## BaS2 [Immm]
AM05 results
volume per atom: 29.7 Å³/atom
observed: BaS2 (C2/c): volume = 29.04 Å³/atom (diffraction)

## InAsO3 [R3m]
DFT-PBEsol results
remark: without LO-TO splitting
top zone-centre optical mode: 733 cm-1

## SrLaCuIn [F-43m]
r2SCAN-L results
calculated bandgap: 0.00 eV

## ordered Ba0.5Sr0.5Cu [P4/mmm]
DFT-PBEsol results
remark: without LO-TO splitting
top zone-centre optical mode: 125 cm-1

## TiTe3 [P21/m], at 4 GPa
r2SCAN+D3(BJ) results
remark: without LO-TO splitting
top zone-centre optical mode: 276 cm-1

## Al5P3As2 [Imm2]
TASK results
remark: doubtful
me*: 0.33 m0

## Zr2P2O [C2/m], -3% biaxial strain in the (100) plane, other dimensions held
SG4 results
calculated bandgap: 0.00 eV

## MgIr2Sn2 [P-3m1]
DFT-r2SCAN results
volume per atom: 18.8 Å³/atom

## Ti2V3CN4 [P-6m2]
DFT-PBEsol results
remark: without LO-TO splitting
top zone-centre optical mode: 687 cm-1

## TaIr [Cmmm]
HSE12s results
remark: without LO-TO splitting
top zone-centre optical mode: 190 cm-1

## SrZnO2 [P3121]
rigid-ion Morse (force field) results
wavenumber of the lowest-lying optical phonon at the Brillouin zone centre (negative if imaginary): 50.98 cm-1

## SrCaHgF6 [Imm2]
DFT (LDA) results
remark: doubtful: it includes the strain energy of another functional's geometry
E_f: -3.30 eV atom⁻¹

## ordered Sc0.5Al0.5N [P-3m1]
evGW@r2SCAN results
calculated bandgap: 1.63 eV

## Ir2AgAuSn8 [I4/mmm], +6.75% shear strain between [001] and [100]
r2SCAN+SOC results
mean density of states in a window of roughly ±0.4 eV centred on EF: 0.394 states/eV per atom
total energy per atom referenced to zero strain: 7.394 meV per atom
σ_shear: 1.455 GPa

## BaLuO6I [P312], +2% biaxial strain in the (0001) plane
PBEsol+D3(BJ) results
volume per atom: 16.6 Å³/atom

## ScVF6 [Fm-3m]
DFT-PBEsol results
E_f: -3.39 eV atom⁻¹

## CaMg2H6 [P4/mmm], +2.4% biaxial strain in the (110) plane
r2SCAN+D3(BJ)-ATM results
static dielectric constant κ: 13.3

## Cd4Zn3S6Se [R3m], +0.5% biaxial strain in the (0001) plane
SevenNet-l3i5 (machine-learned potential) results
volume per atom: 24.2 Å³/atom

## SrMgCd2Zn2 [P-3m1]
r2SCAN+rVV10 results
E_f: -0.21 eV atom⁻¹

## Sc5Co4Fe [P4/mmm]
DFT-PBEsol results
c13: 77.72 GPa
c33: 232.2 GPa
c44: 53.24 GPa
highest spin moment of any atom: 0.280 μ_B
VRH Poisson's ratio: 0.297
longitudinal wave speed cL in a polycrystal: 5.982 km s⁻¹

## InSb [P4/nmm]
rVV10 results
remark: without LO-TO splitting
top zone-centre optical mode: 138 cm-1
observed: InSb (zinc blende, F-43m): highest zone-centre phonon = 180 cm⁻¹ (Raman spectroscopy)

## ordered Zn0.25Hg0.75S [R3m]
B3LYP results
calculated Eg^dir: 1.062 eV

## NiPtCu8 [P4/m]
DFT-r2SCAN results
wavenumber of the lowest-lying optical phonon at the Brillouin zone centre (negative if imaginary): 113.5 cm-1

## LaMn2Al2C [P4/mmm]
DFT-r2SCAN results
remark: doubtful: the run may have ended in a false, metastable or unconverged electronic or spin state
lattice parameter a: 3.945 angstrom
c-axis length: 5.930 angstrom
ρ_calc: 5.663 g/cc
⟨dNN⟩: 2.317 angstrom
Al–neighbour distance averaged over the 4 closest atoms: 2.509 angstrom

## Cs2HgClBr3 [Immm]
r2SCAN+rVV10+SOC results
me*: 0.53 m0

## PbSiO3 [Pm-3m]
DFT-PBEsol results
remark: doubtful: two programs disagree under PBEsol
static dielectric constant κ: 72.7

## GaTaO4 [Cmmm], +3% uniaxial strain along [100]
PET-MAD-S 1.6 (machine-learned potential) results
average lattice thermal conductivity at 300 K: 14.66 W/m-K
direction-averaged lattice contribution to the thermal conductivity at 300 K with every element isotopically pure: 14.69 W/m-K

## RbLuS2 [P63/mmc]
PET-OMat-S (machine-learned potential) results
remark: without LO-TO splitting
top zone-centre optical mode: 285 cm-1

## ordered GaAs0.5Sb0.5 [Pmn21]
DFT-r2SCAN results
lattice parameter a: 4.179 angstrom
unit cell dimension b: 8.364 angstrom
c-axis length: 5.874 angstrom
ρ_calc: 5.438 g/cc
⟨dNN⟩: 2.499 angstrom

## VSnPtSe6 [Cm]
DFT-r2SCAN results
mean density of states in a window of roughly ±0.2 eV centred on EF: 0.398 states/eV per atom
near-EF spin polarization: 54.39 %
highest spin moment of any atom: 1.591 μ_B

## B19 TiPt, +3% uniaxial strain along [001]
MEAM (force field) results
wavenumber of the lowest-lying optical phonon at the Brillouin zone centre (negative if imaginary): 100.1 cm-1

## Na2SnGeI6 [R3]
DFT-r2SCAN results
remark: doubtful: this method may have relaxed the cell to another structure than the given one; without LO-TO splitting
top zone-centre optical mode: 167 cm-1